Calculated properties

Compound  Space group  Case  Functional  Remark  Result  observed
orthorhombic ordered Mg0.5Zn0.5O  Pmn21, No. 31  at a pressure of 5 GPa  LDA  -  calculated electronic band gap 2.01 eV  Mg0.5Zn0.5O (alloy): band gap 4.5 eV (film)
NbMoTe4  P-6m2  -3% uniaxial strain along [11-20]  rVV10  -  DOS within ~0.2 eV of E_F 0.580 states/eV per atom; energy relative to the unstrained structure 6.816 meV/atom; longitudinal stress in uniaxial tension (+) or compression (−) -2.522 GPa  -
hexagonal ZrNi  P-6m2, No. 187  at a pressure of 7.5 GPa  PET-MAD-S 1.6 (machine-learned potential)  -  ΔH relative to P4/nmm 216.5 meV/atom  -
orthorhombic ordered W0.5Mo0.5  Amm2, No. 38  -  PBEsol  -  a 4.445 Å; b-axis lattice constant 3.142 Å; unit cell dimension c 13.33 Å; ρ 14.98 g/cm³; average distance from each atom to its closest neighbor 2.717 Å; minimum first-shell coordination distance d_min of W 2.714 Å  -
2H-gallium(III) arsenide  -  under uniaxial strain of -1.6% in the [1-100] direction  Tersoff (force field)  -  energy relative to the unstrained structure 1.867 meV/atom; longitudinal stress in uniaxial tension (+) or compression (−) -1.657 GPa  -
monoclinic CdHg2S3  Cm, No. 8  -3% (100) biaxial strain, out-of-plane dimension fixed  Stillinger-Weber (force field)  -  energy relative to the unstrained structure 22.89 meV/atom; mean in-plane stress σ_∥ (positive = tensile) -5.160 GPa  -
tetragonal Fe2Co3Cu3  P4mm, No. 99  -  PBE  -  a 3.625 Å; unit cell dimension c 7.039 Å; ρ 8.604 g/cm³; average distance from each atom to its closest neighbor 2.479 Å; minimum first-shell coordination distance d_min of Cu 2.519 Å; longest Cu–neighbour distance in the first coordination sphere 2.632 Å  -
orthorhombic vanadium(IV) sulfide  Pnnm, No. 58  -  PBEsol  -  DOS within ~0.2 eV of E_F 0.534 states/eV per atom; spin polarization near the Fermi level 41.09 %; largest single-site spin moment (m_max) 0.822 Bohr magnetons; relative energy E_rel (reference: P42/mnm structure) -44.77 meV/atom  -
tetragonal ordered Cs0.5Li0.5Au  P4/mmm, No. 123  at a pressure of 2 GPa  PBEsol  -  calculated electronic band gap 0.00 eV  -
Co3S4  Fd-3m  -  PBE  -  cell volume per atom 14.3 Å³/atom  volume 14.91 Å³/atom (diffraction)
hexagonal chromium mononitride  P-6m2, No. 187  -  PET-MAD-S 1.6 (machine-learned potential)  -  c44 115.2 GPa; Poisson's ratio from the Hill-averaged bulk and shear moduli 0.253; isotropic aggregate V_P 8.412 km s⁻¹; polycrystalline transverse sound velocity 4.841 km s⁻¹; Debye temperature (elastic) 797.1 K  CrN (Fm-3m): Poisson's ratio 0.22 (film)
rhombohedral Sb  R-3m  +1% biaxial strain in the (0001) plane  MACE-MPA-0 (machine-learned potential)  -  energy relative to the unstrained structure 1.235 meV/atom; mean in-plane stress σ_∥ (positive = tensile) 0.614 GPa  -
orthorhombic FeNiB2  Pmn21, No. 31  under uniaxial strain of +0.75% in the [100] direction  PBE  -  longest Ni–neighbour distance in the first coordination sphere 2.201 Å; average transverse strain -0.283 %  -
rhombohedral TiCr3O6  R3, No. 146  -  r2SCAN  -  DOS within ~0.2 eV of E_F 0.447 states/eV per atom; spin polarization near the Fermi level 84.75 %; largest single-site spin moment (m_max) 2.585 Bohr magnetons  -
face-centered cubic palladium  -  -  PBEsol  -  cell volume per atom 14.5 Å³/atom  volume 14.75 Å³/atom (diffraction)
tetragonal CsBiZr2O6  P4/mmm, No. 123  -  PBE  doubtful: it includes the strain energy of another functional's geometry  ΔE_f -2.45 eV/atom  -
cubic thallous iodide  Fm-3m, No. 225  -  PBE  -  cell volume per atom 45.9 Å³/atom  TlI (Pm-3m): volume 36.99 Å³/atom (diffraction)
rhombohedral ordered Al0.5In0.5GaO3  R3, No. 146  -  PBEsol  -  total (electronic + ionic) dielectric constant 13.7  -
tetragonal WCu  P4/mmm, No. 123  -  PBE  -  DOS within ~0.2 eV of E_F 0.812 states/eV per atom; average Fermi velocity 4.758 10⁵ m/s  -
tetragonal ordered Hf0.5Ti1.5NbN3  P4/mmm, No. 123  -  PET-OMat-S (machine-learned potential)  -  cell volume per atom 10.5 Å³/atom  -
rhombohedral PbGePAs  R3m, No. 160  -  LDA  doubtful  hole conductivity effective mass (directional harmonic mean) 0.353 m₀  -
RbMg4YAs4  P2/m  -  r2SCAN0  -  calculated electronic band gap 2.33 eV  -
tetragonal ordered Mg0.4Cd0.2Hg0.4Te  I-4m2, No. 119  -  PBE  -  calculated electronic band gap 0.66 eV  -
orthorhombic RuCo2NiSi8  Cmmm, No. 65  at a pressure of 7.5 GPa  GFN1-xTB (tight binding)  -  cell volume per atom 14.0 Å³/atom  -
WMoO6  -  sheet, +2% uniaxial strain in its plane, at right angles to a shortest lattice vector  PET-OMAD-S (machine-learned potential)  -  energy relative to the unstrained structure 2.634 meV/atom; 2D uniaxial stress σ (positive in tension) 2.095 N/m  -
trigonal Ti3W3Al2C4  P-3m1, No. 164  -  LDA  doubtful: it includes the strain energy of another functional's geometry  ΔE_f -0.55 eV/atom  -
PbTiCl6  R3  +3% biaxial strain in the (0001) plane, other dimensions held  rev-vdW-DF2  -  average distance from each atom to its closest neighbor 2.423 Å; minimum first-shell coordination distance d_min of Cl 2.334 Å; longest Cl–neighbour distance in the first coordination sphere 2.398 Å  -
orthorhombic ordered Si0.5Ge0.5  Ama2, No. 40  -  Tersoff (force field)  without LO-TO splitting  highest-frequency Γ mode without LO–TO splitting 497 cm⁻¹  Si0.5Ge0.5 (diamond-type random alloy, Fd-3m): highest zone-centre phonon 490 cm⁻¹ (film, 300 K, Raman scattering)
trigonal ordered TaSe1.5Te0.5  P3m1, No. 156  -  PBE+D3(BJ)  -  DOS within ~0.4 eV of E_F 0.575 states/eV per atom  -
orthorhombic Au3Cu3Sn2  Amm2, No. 38  -  LDA  -  ΔE_f -0.01 eV/atom  -
K4CrPtF12  R-3m  +1.5% biaxial strain in the (0001) plane  PBE  -  cell volume per atom 17.2 Å³/atom  -
AuInSn  Cm  +2% biaxial strain in the (001) plane  PW91  -  DOS within ~0.2 eV of E_F 0.330 states/eV per atom  -